First-principles data

1. Cs2EuF6 (P-3m1, no. 164): r2SCAN meta-GGA site-projected magnetic moment of Eu 5.41 Bohr magnetons
2. Ba10CuZn4W5O30 (P-1, no. 2): r²SCAN+U site-projected magnetic moment of Cu 0.75 Bohr magnetons
3. Co2IrPt (R-3m, no. 166): r2SCAN meta-GGA site-projected magnetic moment of Co 2.13 Bohr magnetons, site-projected magnetic moment of Ir 0.55 Bohr magnetons, site-projected magnetic moment of Pt 0.32 Bohr magnetons
4. NaCrSe2 (R-3m, no. 166): r2SCAN meta-GGA site-projected magnetic moment of Cr 2.97 Bohr magnetons, site-projected magnetic moment of Se -0.10 Bohr magnetons [measured: ordered moment 2.36 μB (for Cr, powder neutron diffraction)]
5. Rb3CeU2S6 (C2/m): r²SCAN+rVV10 site-projected magnetic moment of Ce 1.08 Bohr magnetons, site-projected magnetic moment of U 2.55 Bohr magnetons
6. Gd2PuO6 (Immm, no. 71): r2SCAN meta-GGA site-projected magnetic moment of Gd 6.85 Bohr magnetons, site-projected magnetic moment of Pu 2.22 Bohr magnetons
7. LiCrGe2O6 (P21/c, no. 14): r²SCAN+U site-projected magnetic moment of Cr 2.39 Bohr magnetons [measured: ordered moment 2.33 μB (monoclinic pyroxene, low-temperature, powder, for Cr, neutron diffraction)]
8. Ti4VCo5 (P4/mmm, no. 123): r2SCAN meta-GGA site-projected magnetic moment of V 0.74 Bohr magnetons
9. Ba2ScSnO6 (Fm-3m): r2SCAN meta-GGA site-projected magnetic moment of O 0.17 Bohr magnetons
10. FePt3 (Cmmm, no. 65): r2SCAN meta-GGA site-projected magnetic moment of Fe 3.44 Bohr magnetons [measured: FePt3 (Cu3Au type, Pm-3m): ordered moment 3.3 μB (for Fe, atomically ordered, neutron diffraction)]
11. MoFeNi2 (I-4m2): r2SCAN meta-GGA site-projected magnetic moment of Mo -0.75 Bohr magnetons, site-projected magnetic moment of Fe 2.29 Bohr magnetons
12. YMoMnSi2 (I-4m2, no. 119): r2SCAN meta-GGA site-projected magnetic moment of Y -0.10 Bohr magnetons, site-projected magnetic moment of Mo -0.18 Bohr magnetons, site-projected magnetic moment of Mn 3.27 Bohr magnetons, site-projected magnetic moment of Si -0.04 Bohr magnetons